B2 cobalt monoaluminide (space group No. 221) (at 1.5 gigapascals) was studied in PET-OMAD-S (machine-learned potential) (remark: without LO-TO splitting), where its highest zone-center phonon frequency equals 341 cm-1.
Pt4SSeTe6 (space group P3m1) was studied in rev-vdW-DF2, where its density equals 9.421 g/cm³, its mean distance to the nearest neighbour equals 2.680 Å, its lattice constant a equals 3.791 Å, its lattice constant c equals 23.46 Å and its mean distance from the Pt site to its 6 nearest neighbours equals 2.686 Å.
orthorhombic hafnium zirconium nitride HfZr4N5 (space group No. 71) was studied in LDA (remark: doubtful: it includes the strain energy of another functional's geometry), where its formation energy equals -2.20 eV/atom.
Within MACE-MPA-0 (machine-learned potential), rhombohedral cadmium zinc oxide CdZn4O5 (space group No. 160) is found to have a bulk modulus of 115 GPa.
Within HSE06@PBE, orthorhombic K2TeOF4 (space group No. 63) (at 3 gigapascals) is found to have a calculated smallest direct gap of 6.551 eV.
Within PBE, tetragonal yttrium indium nitride Y2In3N5 (space group No. 139) is found to have a formation energy of -0.72 eV/atom.
Within PBE, SnC (space group R3m) (-1.5% biaxial strain in the (0001) plane) is found to have a mean electron effective mass of 0.08 m_e.
cubic Sc2PtZn intermetallic (space group No. 225) was studied in PET-OMAD-S (machine-learned potential), where its lowest optical phonon at the zone centre (negative if imaginary) equals 74.19 cm⁻¹.
tetragonal GeSi3 (space group No. 115) (-3% (100) biaxial strain) was studied in MACE-MPA-0 (machine-learned potential) (remark: without LO-TO splitting), where its highest zone-center phonon frequency equals 441 cm-1. As measured, Si0.75Ge0.25 (diamond-type random alloy, Fd-3m) has a highest zone-centre phonon of 502 cm⁻¹ (film, 300 K, Raman scattering).
Within PBE+D3(BJ), trigonal VSnS2Se2 (space group No. 156) (+1.6% (0001) biaxial strain) is found to have a density of states within about 0.2 eV of the Fermi level of 0.465 states/eV per atom, a spin polarisation near the Fermi level of 78.22 %, a largest spin moment on one atom of 1.232 μB, an energy relative to the unstrained cell of 4.114 meV/atom and a mean in-plane stress, positive in tension of 1.834 GPa.
Within PBE+D3(BJ), rhombohedral calcium phosphide Ca2P (space group No. 166) (-1.5% (0001) biaxial strain) is found to have a density of states within about 0.2 eV of the Fermi level of 0.626 states/eV per atom, a mean Fermi velocity of 2.934 10⁵ m/s, an energy relative to the unstrained cell of 3.403 meV/atom and a mean in-plane stress, positive in tension of -1.123 GPa.
A 2D sheet of HfZrP2I2 was studied in PBEsol (remark: doubtful), where its electron affinity equals 4.76 eV.